Ge2V2Te5 in P-3m1, (0001) biaxial strain, ε = -1% / rVV10 / magnetic moment 0.45 Bohr magnetons per atom
Ni5FeMn2 in Pmmm / PBEsol / magnetic moment 1.28 Bohr magnetons per atom
HfVS2Se2, sheet / WC / magnetic moment 0.18 Bohr magnetons per atom
VWSe4 in P-6m2 / PBE / magnetic moment 0.14 Bohr magnetons per atom
SnZnCu2O4 in P-3m1, at a pressure of 4 GPa / PBEsol / magnetic moment 0.00 Bohr magnetons per atom
RuCaO2Se in P4/mmm, at a pressure of 15 GPa / HSE06 (remark: doubtful) / magnetic moment 0.24 Bohr magnetons per atom
VTiCa2O6 in P4/mmm, in the unit cell of Sr2TiVO6 / LDA / magnetic moment 0.06 Bohr magnetons per atom
ferric antimonate (FeSbO4) in Cmmm / HSE06 / magnetic moment 0.00 Bohr magnetons per atom
TlMnAg2F7 in Imma / r²SCAN / magnetic moment 0.00 Bohr magnetons per atom
RuPb2GeO6 in I4/m / RPBE / magnetic moment 0.20 Bohr magnetons per atom
MnO2 in Fd-3m, spins ferromagnetic / LDA+U / magnetic moment 1.00 Bohr magnetons per atom
KMnVO4 in Pnma / r²SCAN / magnetic moment 0.00 Bohr magnetons per atom
Mn2CsP2 in I4/mmm, (001) biaxial strain, ε = +1.6% / r²SCAN / magnetic moment 0.82 Bohr magnetons per atom
MnFe2Co in Pmmm, -1.5% uniaxial strain along [100] / PBEsol / magnetic moment 2.01 Bohr magnetons per atom
Bi2Mn2Ba in I4/mmm, (100) biaxial strain, ε = +1.2% / PBEsol / magnetic moment 0.00 Bohr magnetons per atom
Au2MnBa in P4/mmm, (110) biaxial strain, ε = -0.5% / PBEsol / magnetic moment 1.05 Bohr magnetons per atom
nickel titanium trioxide (NiTiO3) in R3c, (0001) biaxial strain, ε = +2% / PBE+U / magnetic moment 0.00 Bohr magnetons per atom [experimental value: unstrained NiTiO3 (R-3): saturation moment per atom 0.446 μB (in a saturating field, 1.5 K, pulsed-field magnetisation)]
AlRuLa2O6 in P4/mmm / PBEsol / magnetic moment 0.04 Bohr magnetons per atom
CoVS2Br2, sheet / LDA / magnetic moment 0.34 Bohr magnetons per atom
Co8MoNbTa2 in P3m1, [0001] axis strained by +1.6%, remaining dimensions unchanged / PBE / magnetic moment 0.51 Bohr magnetons per atom
NiPtCo6 in P-6m2 / PBEsol / magnetic moment 1.36 Bohr magnetons per atom
VTiO4, atomically thin sheet, in-plane ε_xx = ε_yy = +1.6% / PBEsol / magnetic moment 0.17 Bohr magnetons per atom
EuSiCO in P3m1 / PBE+U / magnetic moment 1.58 Bohr magnetons per atom
Ni2Pd2Co3 in R3m, (0001) biaxial strain, ε = -1.6% / PBE / magnetic moment 1.03 Bohr magnetons per atom